Simulation summary

| crystal | symmetry | system | theory | mean atomic volume [A^3/atom] | experiment |
|---|---|---|---|---|---|
| LiAlW₂O₈ | P2, monoclinic | -1.5% isotropic strain within the (100) plane | DFT (PBE) | 10.4 | - |
| SnSi₃CGe₃ | Pm, monoclinic | +3% isotropic strain within the (001) plane | GFN1-xTB (tight binding) | 20.9 | - |
| HfSSe | P3m1, trigonal | +1.5% isotropic strain within the (0001) plane | PBE+D3(BJ) | 23.4 | - |
| Sn₄S₇Se | R3m, rhombohedral | uniaxial strain ε = +2% along [0001] | PET-OMAD-S+D3(BJ) (machine-learned potential) | 22.4 | - |
| HfNb2N3 | I4/mmm | -1% uniaxial strain along [001] | DFT (PBEsol) | 10.8 | - |
| monoclinic Nb₆C₅ | - | +1.5% isotropic strain within the (010) plane | PET-OMat-S (machine-learned potential) | 12.7 | unstrained Nb6C5 (C2/m): volume = 12.00 Å³/atom (diffraction) |
| LiAsSe2 | Cc | - | PET-OMAD-S+D3(BJ) (machine-learned potential) | 19.2 | volume = 21.74 Å³/atom (100 K, diffraction) |
| TiMo₂NiGe₈ | Pm, monoclinic | -2% isotropic strain within the (010) plane | SevenNet-l3i5 (machine-learned potential) | 16.2 | - |
| Ag₂Cu₃NiSn₂ | Pm, monoclinic | - | PET-OMat-S (machine-learned potential) | 15.8 | - |
| cubic barium stannate | Pm3̄m, cubic | uniaxial strain ε = +0.5% along [111] | rigid-ion Morse (force field) | 14.1 | unstrained BaSnO3 (Pm-3m): volume = 13.87 Å³/atom (diffraction) |
| SrTaNb₂O₆ | Amm2, orthorhombic | -1% isotropic strain within the (100) plane | DFT (r2SCAN) | 12.6 | - |
| AuSbAsCl | P3m1, trigonal | P = 2 GPa | DFT-LDA | 21.2 | - |
| Ga₃O₄ | Fd3̄m, cubic | - | PET-OMat-S (machine-learned potential) | 11.4 | - |
| Fe₃Ni | Fm3̄m, cubic | - | EAM (force field) | 11.7 | - |
| SnGe₃Te₄ | Cm, monoclinic | +2.4% isotropic strain within the (001) plane | DFT (PBEsol) | 28.0 | - |
| La₃In₄Cl | I4/mcm, tetragonal | -4.5% isotropic strain within the (100) plane | PET-OMat-S (machine-learned potential) | 26.8 | - |
| Cd₂Hg₂S₃Se | P3m1, trigonal | +1% isotropic strain within the (101̄0) plane | Stillinger-Weber (force field) | 26.0 | - |
| TiV₃O₈ | Cm, monoclinic | - | DFT (r2SCAN) | 11.4 | - |
| VCoSi | F4̄3m, cubic | -2% isotropic strain within the (001) plane | DFT (PBEsol) | 12.5 | unstrained VCoSi (Pnma): volume = 12.23 Å³/atom (293 K, diffraction) |
| zinc-blende cadmium telluride | F4̄3m, cubic | uniaxial strain ε = +1% along [111] | DFT (PBE) | 36.4 | unstrained CdTe (F-43m): volume = 34.01 Å³/atom (diffraction) |
| Ga2AlPAs2 | P3m1 | -0.75% biaxial strain in the (11-20) plane | DFT (r2SCAN) | 21.7 | - |
| AuTe₂I | Pmma, orthorhombic | +1.5% isotropic strain within the (010) plane | DFT (r2SCAN) | 32.6 | unstrained AuTe2I (Pmma): volume = 30.24 Å³/atom (diffraction) |
| FeCoB | Ima2, orthorhombic | -0.75% isotropic strain within the (001) plane | PET-OMat-S (machine-learned potential) | 8.8 | - |
| Rb₂MnW₃O₁₂ | R3̄m, rhombohedral | - | PBE+U | 15.2 | - |